crystal, space group, case, functional, remark, result, observed
h-MgO, "P63/mmc, no. 194", at 8 GPa, PBE0@PBE, -, theoretical direct band gap 6.023 eV, MgO (Fm-3m) at ambient pressure: band gap 7.83 eV
Bi3SbSe6, -, "nanosheet, +2% in-plane uniaxial strain perpendicular to the shortest lattice vector", PBE0@PBE, -, theoretical direct band gap 2.059 eV, -
CrFeCo4Ge2, "R-3m, no. 166", +1% (0001) biaxial strain, DFT-PBEsol, -, magnetization M 1.2 μ_B/atom, -
CoNi2Si6, "I4/mmm, no. 139", -, PW91, -, density of states N(E) averaged over approximately EF ± 0.2 eV 0.164 states/eV per atom, -
CrMoC2, P4/mmm, -, MACE-MPA-0 (machine-learned potential), -, Hill shear modulus 116.0 GPa; VRH Young's modulus 310.9 GPa; C11 503.2 GPa; C12 268.1 GPa; C13 215.1 GPa; C33 515.4 GPa, -
ZrTi2VS8, "P2/m, no. 10", -, DFT-PBE, -, density of states N(E) averaged over approximately EF ± 0.4 eV 0.332 states/eV per atom; spin polarization near EF 49.29 %; maximum local spin moment 0.911 μ_B, -
TiO2, P3221, -1.6% biaxial strain in the (0001) plane, Buckingham (force field), without LO-TO splitting, highest-frequency Γ mode without LO–TO splitting 932 1/cm, "unstrained TiO2 (rutile, P42/mnm): highest zone-centre phonon 826 cm⁻¹ (Raman)"
Fe2Co3Ni3, "Pmc21, no. 26", -, EAM (force field), -, B0 160 GPa, -
Na6SbBi, "P-6m2, no. 187", under uniaxial strain of +1% in the [1-100] direction, PET-MAD-S 1.6 (machine-learned potential), -, softest optical mode frequency at q = 0 (negative if unstable) 35.64 1/cm, -
Rb2AgBiCl6, P4/mmm, at 8 GPa, DFT-PBE, -, cell volume per atom 27 A^3/atom, -
SnGe3S4, Cm, -, DFT-r2SCAN, doubtful: it includes the strain energy of another functional's geometry, enthalpy of formation -0.2 eV atom⁻¹, -
La2PdNiGa4, "Amm2, no. 38", -, PET-OMat-S (machine-learned potential), -, Hill shear modulus 32.30 GPa; VRH Young's modulus 85.35 GPa, -
SnCdO2, "P21/m, no. 11", -, PBEsol0, -, theoretical energy gap 1.8 eV, -
ZrPd5, "F-43m, no. 216", -, DFT-PBE, -, cell parameter a 7.362 Å; theoretical density 10.38 g/cm3; average nearest-neighbor distance ⟨dNN⟩ 2.749 Å, -
BaSrTi2O6, I4mm, -2.4% biaxial strain in the (001) plane, DFT-r2SCAN, -, theoretical energy gap 2.3 eV, "Ba0.5Sr0.5TiO3 (alloy, Pm-3m): optical gap 3.05 eV (film, spin-coated at 5500 rpm on Si, annealed at 850 C, Tauc plot from reflectance)"
GeSiN2O, Cm, "-2.25% biaxial strain in the (001) plane, other dimensions held", DFT-PBE, -, average nearest-neighbor distance ⟨dNN⟩ 1.711 Å; min. O–1NN distance 1.633 Å; distance from oxygen to the furthest atom in its first coordination sphere 1.769 Å, -